Simulation summary

[DFT-r2SCAN] Ag2Cu (I4/mmm): resistivity times mean free path, ρλ (in the basal plane) = 8.237 10⁻¹⁶ Ω m², resistivity times mean free path, ρλ (along c) = 8.521 10⁻¹⁶ Ω m²
[DFT-PBEsol] BiInO6SbSc (R3): bulk modulus = 62 GPa
[OFR2] CaCdCu4O6 (Pmm2), +1.5% biaxial strain in the (100) plane: density of states within about 0.4 eV of the Fermi level = 0.291 states/eV per atom
[DFT-r2SCAN] BaCu4La (P6/mmm), on the lattice of BaLaZn4: resistivity times mean free path, ρλ (along c) = 55.86 10⁻¹⁶ Ω m²
[PET-OMAD-S (machine-learned potential)] CdHg2ZnTe4 (R3m): bulk modulus = 42 GPa
[r2SCAN+rVV10] Hf2N2Ta (R-3m): formation energy = -1.36 eV/atom
[DFT-HSE06] HfZrGa (P4/nmm): calculated band gap = 0.00 eV
[MACE-MPA-0 (machine-learned potential)] Mg3Hf2TiIr3Al3 (Imm2), +0.75% biaxial strain in the (001) plane: volume = 16.2 Å³/atom
[PET-MAD-S 1.6 (machine-learned potential)] cadmium selenide (P42/mnm): volume = 30.3 Å³/atom [observed: CdSe (P63mc): volume 28.05 Å³/atom (diffraction)]
[GFN1-xTB (tight binding)] hexagonal diamond Si (P63/mmc), +0.5% uniaxial strain along [0001]: energy relative to the unstrained cell = 0.264 meV/atom, uniaxial stress, positive in tension = 0.761 GPa
[DFT-PBEsol] ordered CoGa0.5Al0.5 (Fm-3m): volume = 11.3 Å³/atom
[vdW-DF3-opt1] molybdenum diphosphide (Cmc21): density of states within about 0.2 eV of the Fermi level = 0.170 states/eV per atom
[DFT-PBEsol] At3CsRb2 (P-3m1), +0.5% biaxial strain in the (0001) plane: volume = 54.6 Å³/atom
[r2SCAN+rVV10] Ti3STe5 (P3m1), on the lattice of Zr3STe5: density of states within about 0.2 eV of the Fermi level = 0.466 states/eV per atom
[DFT-r2SCAN] Ba2FN (R-3m), at 2 GPa: change in volume = -3.460 %
[DFT-HSE06] AgPtCuAl (Pmmm): volume = 14.6 Å³/atom
[HSE06+D3] 3R-molybdenum disulphide, +1.2% shear strain between [1-100] and [0001] (remark: without LO-TO splitting): highest zone-center phonon = 495 cm-1 [observed: unstrained MoS2 (P63/mmc): highest zone-centre phonon 470 cm⁻¹ (300 K, infrared reflectivity)]
[PET-MAD-S 1.6 (machine-learned potential)] AlMo2 (I4/mcm): formation energy = 0.01 eV/atom
[DFT-r2SCAN] Os3As2 (P-3m1): lowest optical phonon at the zone centre (negative if imaginary) = 80.21 cm⁻¹
[DFT-r2SCAN] Cu2Na2Se4Zr (C2/m), on the lattice of Na2Cu2ZrS4 (remark: without LO-TO splitting): highest zone-center phonon = 254 cm-1
[PBEsol+DMFT] Ta3V (P2/m): calculated band gap = 0.00 eV
[DFT-PBEsol] As2RhRuSr (I-4m2): bulk modulus = 88 GPa
[SCAN+rVV10] CoPTa2 (Amm2) (remark: doubtful: it includes the strain energy of another functional's geometry): formation energy = -0.59 eV/atom
[DFT-r2SCAN] Al2N3Sc (Cmc21): formation energy = -1.68 eV/atom